Calculated properties

[r²SCAN+rVV10] orthorhombic PtGe, +1.6% biaxial strain in the (001) plane: density of states within about 0.2 eV of the Fermi level = 0.228 states/eV per atom
[GGA-PBE] Cs2LiGaCl6 (Fm-3m): bulk modulus = 20 GPa
[GGA-PBEsol] Pd₃PtGe₂Si₂ (Pm), +0.5% uniaxial strain along [100]: density of states within about 0.2 eV of the Fermi level = 0.259 states/eV per atom, energy relative to the unstrained cell = 0.120 meV/atom, uniaxial stress, positive in tension = 0.481 GPa
[GGA-PBE] vacancy-ordered double perovskite Cs₂TeCl₆, +1% biaxial strain in the (001) plane: computed smallest direct gap = 2.842 eV
[GGA-PBEsol] MnNiF₄ (Cmmm), -1% biaxial strain in the (001) plane: lattice constant a = 6.606 Å, lattice constant b = 6.655 Å, lattice constant c = 3.178 Å, density = 4.508 g/cm³, mean distance to the nearest neighbour = 2.007 Å, shortest distance from Ni to its first shell of neighbours = 1.982 Å
[PET-MAD-S 1.6+D3(BJ) (machine-learned potential)] trigonal Te: lowest optical phonon at the zone centre (negative if imaginary) = 85.29 cm⁻¹
[DFT-LDA] vacancy-ordered double perovskite Cs2MoCl6 (Fm-3m): density of states within about 0.2 eV of the Fermi level = 0.633 states/eV per atom, spin polarisation near the Fermi level = 100 %, shear modulus (Hill average) = 9.27 GPa, Young's modulus (Hill average) = 24.19 GPa, elastic constant C11 = 28.70 GPa, elastic constant C12 = 16.52 GPa
[GGA-PBE] InGa2AlO6 (R3), R3 order with 100% unlike pairs: volume = 10.5 Å³/atom
[PET-OMat-S (machine-learned potential)] Fe₂CoPt (Immm): volume = 12.8 Å³/atom
[GGA-PBE] ZnGeN₂ (R3m): volume = 12.0 Å³/atom; vs experiment: ZnGeN2 (Pna21): volume 11.40 Å³/atom (diffraction)
[HSE06@PBE] Li₄PCl (R-3m), -4.5% biaxial strain in the (0001) plane: computed smallest direct gap = 1.364 eV
[GGA-PBEsol] ordered Zn₂Ge₀.₅Si₀.₅O₄ (I-4), +0.75% uniaxial strain along [001]: computed band gap = 2.34 eV
[GFN1-xTB (tight binding)] hcp Cu (P6₃/mmc), at 3 GPa: lowest optical phonon at the zone centre (negative if imaginary) = 72.60 cm⁻¹
[r2SCAN meta-GGA] rock-salt ScBi (Fm-3m), -0.5% uniaxial strain along [111]: computed band gap = 0.00 eV
[r2SCAN meta-GGA] Al₂NP (P3m1), -1% biaxial strain in the (0001) plane: volume = 14.7 Å³/atom
[SevenNet-l3i5+D3(BJ) (machine-learned potential)] Na₂BiNbO₆ (R3) (remark: without LO-TO splitting): highest zone-center phonon frequency = 777 cm-1
[GGA-PBE] AuCrS₂ (P-3m1), on the lattice of AuCrSe2: mean distance to the nearest neighbour = 2.646 Å, mean distance from the S site to its 6 nearest neighbours = 2.726 Å
[HSE06@PBE] MgCd₂Te₃ (P3m1), +2.4% uniaxial strain along [11-20]: computed band gap = 1.71 eV
[r2SCAN meta-GGA] NiPtO₄, 2D sheet, +4% biaxial strain in its plane: electron affinity = 6.96 eV
[GGA-PBE] Ba₂RuNbO₆ (P4/mmm), +2.4% biaxial strain in the (110) plane: lattice constant a = 4.116 Å, lattice constant c = 8.290 Å, density = 6.681 g/cm³, mean distance to the nearest neighbour = 2.192 Å, shortest distance from O to its first shell of neighbours = 2.000 Å, longest distance from O to its first shell of neighbours = 2.145 Å
[GGA-PBEsol] LuMn₄Al₈ (I4/mmm), +3.6% shear strain between [110] and [001]: mean distance to the nearest neighbour = 2.531 Å, shortest distance from Lu to its first shell of neighbours = 2.949 Å, longest distance from Lu to its first shell of neighbours = 3.340 Å
[LDA (VWN)] Sc₅Pb₃ (P6₃/mcm): density of states within about 0.4 eV of the Fermi level = 0.805 states/eV per atom
[GGA-PBE] PtMn (P4/mmm), +3% shear strain between [100] and [001]: mean distance to the nearest neighbour = 2.693 Å, shortest distance from Mn to its first shell of neighbours = 2.693 Å, longest distance from Mn to its first shell of neighbours = 2.795 Å
[DFT-LDA] Ga₂NP (P-4m2): computed band gap = 0.53 eV